Computed values

Formula & Space group & System & Theory & Remark & Result & experimental value \\
\hline
WHfO4 & Cmmm & +2.4% biaxial strain in the (001) plane, other dimensions held & GGA-PBE & - & density of states within about 0.2 eV of the Fermi level 0.795 states/eV per atom; energy relative to the unstrained cell 19.54 meV/atom; mean in-plane stress, positive in tension 10.82 GPa & - \\
PtSiV & F-43m & same cell size and shape as VNiSi & AM05 & - & density of states within about 0.2 eV of the Fermi level 0.718 states/eV per atom; mean Fermi velocity 2.180 10⁵ m/s; spin polarisation near the Fermi level 60.82 %; largest spin moment on one atom 0.855 μB & - \\
Ga3Y & Pm-3m & - & r²SCAN & - & density of states within about 0.2 eV of the Fermi level 0.413 states/eV per atom; shear modulus (Hill average) 41.82 GPa; Young's modulus (Hill average) 105.3 GPa; elastic constant C11 131.1 GPa; elastic constant C12 43.41 GPa; elastic constant C44 40.53 GPa & - \\
Co3Pd & P-6m2 & - & PW91 & - & density of states within about 0.2 eV of the Fermi level 1.023 states/eV per atom; mean Fermi velocity 2.895 10⁵ m/s; spin polarisation near the Fermi level -69.47 %; largest spin moment on one atom 1.834 μB & - \\
B2C6Cs & Amm2 & [010] axis strained by +1.6%, remaining dimensions unchanged & GGA-PBE & doubtful: the k-mesh, or the interpolation on it, may be too coarse & density of states within about 0.2 eV of the Fermi level 0.238 states/eV per atom & - \\
Li3TlTe3 & Pm-3m & - & PW91 & - & density of states within about 0.2 eV of the Fermi level 0.436 states/eV per atom & - \\
Pd3Hg & Pm-3m & - & GGA-PBE & - & density of states within about 0.2 eV of the Fermi level 1.055 states/eV per atom; mean Fermi velocity 3.299 10⁵ m/s; shear modulus (Hill average) 33.33 GPa; Young's modulus (Hill average) 92.72 GPa; elastic constant C11 163.6 GPa; elastic constant C12 131.2 GPa & - \\
NiO2Pt & R-3m & - & GGA-PBEsol & not the ground state & density of states within about 0.2 eV of the Fermi level 0.505 states/eV per atom; spin polarisation near the Fermi level 59.13 %; largest spin moment on one atom 0.813 μB & - \\
B2 AuCd & Pm-3m & - & GGA-PBE & - & density of states within about 0.2 eV of the Fermi level 0.246 states/eV per atom; mean Fermi velocity 15.73 10⁵ m/s & - \\
beta-titanous chloride & - & - & PBE+D3(BJ) & doubtful & density of states within about 0.2 eV of the Fermi level 0.587 states/eV per atom; spin polarisation near the Fermi level 65.93 % & - \\
SrCaMn2O6 & Fm-3m & on the lattice of SrCaTi2O6 & GGA-PBE & doubtful & density of states within about 0.2 eV of the Fermi level 0.274 states/eV per atom; spin polarisation near the Fermi level 67.80 % & - \\
diplatinum silicide (Pt2Si) & P63/mmc & P = 3 GPa & DFT-LDA & - & density of states within about 0.2 eV of the Fermi level 0.402 states/eV per atom & - \\
L12 trinickel silicide & - & same cell size and shape as Ni3Ge & GGA-PBE & doubtful & density of states within about 0.2 eV of the Fermi level 0.512 states/eV per atom & - \\
HfRh3 & Pm-3m & P = 4 GPa & GGA-PBE & - & density of states within about 0.2 eV of the Fermi level 0.874 states/eV per atom; mean Fermi velocity 4.315 10⁵ m/s & - \\
BaTe6Zr & Amm2 & (001) biaxial strain, ε = -3% & PBEsol+D3(BJ) & - & density of states within about 0.2 eV of the Fermi level 0.316 states/eV per atom & - \\
LaRhGe3 & I4mm & +2% biaxial strain in the (001) plane & MS2 & - & density of states within about 0.2 eV of the Fermi level 0.366 states/eV per atom & - \\
C6Pb & P6/mmm & - & DFT-LDA & - & density of states within about 0.2 eV of the Fermi level 0.233 states/eV per atom & - \\
Ga2Pd2Sm & I4/mmm & (110) biaxial strain, ε = -2% & DFT-LDA & - & density of states within about 0.2 eV of the Fermi level 2.374 states/eV per atom; spin polarisation near the Fermi level 77.56 %; largest spin moment on one atom 5.450 μB; energy relative to the unstrained cell 5.655 meV/atom; mean in-plane stress, positive in tension -2.372 GPa & - \\
Pt4Sn3Zn3 & P2/m & - & SCAN & - & density of states within about 0.2 eV of the Fermi level 0.240 states/eV per atom & - \\
HfNTi & Cmmm & [010] axis strained by -3%, remaining dimensions unchanged & GGA-PBEsol & - & density of states within about 0.2 eV of the Fermi level 0.444 states/eV per atom; energy relative to the unstrained cell 17.57 meV/atom; uniaxial stress, positive in tension -14.41 GPa & - \\
Ba2NbSnO6 & P4/mmm & - & DFT-LDA & doubtful & density of states within about 0.2 eV of the Fermi level 0.121 states/eV per atom & - \\
NbVN2 & Pmma & +0.5% biaxial strain in the (010) plane & rev-vdW-DF2 & - & density of states within about 0.2 eV of the Fermi level 0.308 states/eV per atom & - \\
Ti3VSi2Ge2 & Pmmm & at 12 GPa & revPBE & - & density of states within about 0.2 eV of the Fermi level 0.620 states/eV per atom & - \\
Au3CdPb & P3m1 & [11-20] axis strained uniaxially by -0.5% & GGA-PBEsol & - & density of states within about 0.2 eV of the Fermi level 0.293 states/eV per atom; energy relative to the unstrained cell 0.016 meV/atom; uniaxial stress, positive in tension -0.045 GPa & - \\
I2P2RuW & P-6m2 & - & r²SCAN & - & density of states within about 0.2 eV of the Fermi level 0.781 states/eV per atom & - \\
V6AlSb & P-6m2 & at 7.5 GPa & r²SCAN & - & density of states within about 0.2 eV of the Fermi level 1.062 states/eV per atom & - \\
RuIrNiAl & R3m & - & optB88-vdW & - & density of states within about 0.2 eV of the Fermi level 1.195 states/eV per atom & - \\
HgPbTe2 & R-3m & P = 1 GPa & LAK & - & density of states within about 0.2 eV of the Fermi level 0.322 states/eV per atom; mean Fermi velocity 6.304 10⁵ m/s & - \\
AlB2Fe2 MAB phase & - & - & GGA-PBEsol & - & density of states within about 0.2 eV of the Fermi level 0.505 states/eV per atom; spin polarisation near the Fermi level -10.86 %; largest spin moment on one atom 1.208 μB; Drude plasma energy (mean over directions) 3.850 eV; resistivity times mean free path, ρλ (mean over directions) 12.01 10⁻¹⁶ Ω m² & ordered moment 1.4 μB (orthorhombic AlFe2B2 type, for Fe, neutron powder diffraction) \\
Al2NiRh & P4/mmm & [001] axis strained uniaxially by -1.2% & r²SCAN & - & density of states within about 0.2 eV of the Fermi level 0.433 states/eV per atom; mean Fermi velocity 4.459 10⁵ m/s & - \\
CoFe2Pd & P4/mmm & - & GGA-PBEsol & - & density of states within about 0.2 eV of the Fermi level 0.754 states/eV per atom; mean Fermi velocity 3.308 10⁵ m/s; spin polarisation near the Fermi level -60.89 %; largest spin moment on one atom 2.792 μB & - \\
NiSb2 & Pnnm & -0.8% biaxial strain in the (010) plane & r²SCAN & - & density of states within about 0.2 eV of the Fermi level 0.385 states/eV per atom; energy relative to the unstrained cell 1.689 meV/atom; mean in-plane stress, positive in tension -1.641 GPa & - \\